r2SCAN run on Na5InS4 (C2) finished: atomic volume = 24.9 Å³/atom
r2SCAN run on BiBrCaO2 (P21/m, no. 11) finished: atomic volume = 21.1 Å³/atom
PBE run on T-yttrium tantalate finished: atomic volume = 12.7 Å³/atom [experiment: YTaO4 (P2/c): volume = 12.22 Å³/atom (diffraction)]
r2SCAN run on Li2NNa (R-3m, no. 166) finished: atomic volume = 11.8 Å³/atom [experiment: Li2NNa (Cmmm): volume = 13.53 Å³/atom (diffraction)]
PBE run on Y3MgH5 (P4/nmm) finished: atomic volume = 14.2 Å³/atom
r2SCAN run on HfMn6Sn6 (P6/mmm, no. 191) finished: atomic volume = 18.7 Å³/atom
r²SCAN+rVV10 run on rock-salt lead selenide (Fm-3m, no. 225) finished: atomic volume = 28.9 Å³/atom [experiment: volume = 28.67 Å³/atom (298 K, diffraction)]
r²SCAN+U run on Cl2Fe2O5Sr3 (I4/mmm, no. 139) finished: atomic volume = 15.6 Å³/atom [experiment: volume = 15.40 Å³/atom (diffraction)]
PBE run on Cs4Pb4Sn5 (I4mm, no. 107) finished: atomic volume = 48.0 Å³/atom
r²SCAN+rVV10 run on Ca(OH)2 (slaked lime) (Pmn21, no. 31) finished: atomic volume = 10.2 Å³/atom [experiment: Ca(OH)2 (P-3m1): volume = 10.96 Å³/atom (diffraction)]
HSEsol run on RbLiAl2Se4 (Cc) finished: atomic volume = 26.7 Å³/atom
r2SCAN run on CoFeMnNi (P4mm, no. 99) finished: atomic volume = 11.9 Å³/atom
r2SCAN run on SrCaSi2N4 (Pc) finished: atomic volume = 13.2 Å³/atom
r²SCAN+rVV10 run on F3MnO4Ti2 (Pmmm, no. 47) finished: atomic volume = 11.9 Å³/atom
PBE run on NiB (nickel monoboride) (Pnma, no. 62) finished: atomic volume = 8.1 Å³/atom [experiment: NiB (Cmcm): volume = 8.02 Å³/atom (diffraction)]
r2SCAN run on Ba2CuO6W (I4/mmm, no. 139) finished: atomic volume = 13.5 Å³/atom [experiment: Ba2CuO6W (I4/m): volume = 13.37 Å³/atom (diffraction)]
r2SCAN run on N3TaZr (R-3, no. 148) finished: atomic volume = 12.2 Å³/atom
PBE run on cubic Laves phase Au2Na finished: atomic volume = 20.8 Å³/atom [experiment: volume = 20.16 Å³/atom (diffraction)]
r²SCAN+rVV10 run on F4MoO6V2 (P21, no. 4) finished: atomic volume = 12.5 Å³/atom
r2SCAN run on CaLi2 (P6222, no. 180) finished: atomic volume = 28.9 Å³/atom [experiment: CaLi2 (Fd-3m): volume = 28.94 Å³/atom (diffraction)]
r2SCAN run on B4ScTa (P6/mmm, no. 191) finished: atomic volume = 9.4 Å³/atom
PBE run on CrPSe3 (C2/m) finished: atomic volume = 25.3 Å³/atom
r²SCAN+rVV10 run on Tl2LuInSe4 (I-42m) finished: atomic volume = 28.0 Å³/atom
r2SCAN run on Ag2Na (Fd-3m, no. 227) finished: atomic volume = 20.7 Å³/atom [experiment: volume = 20.72 Å³/atom (diffraction)]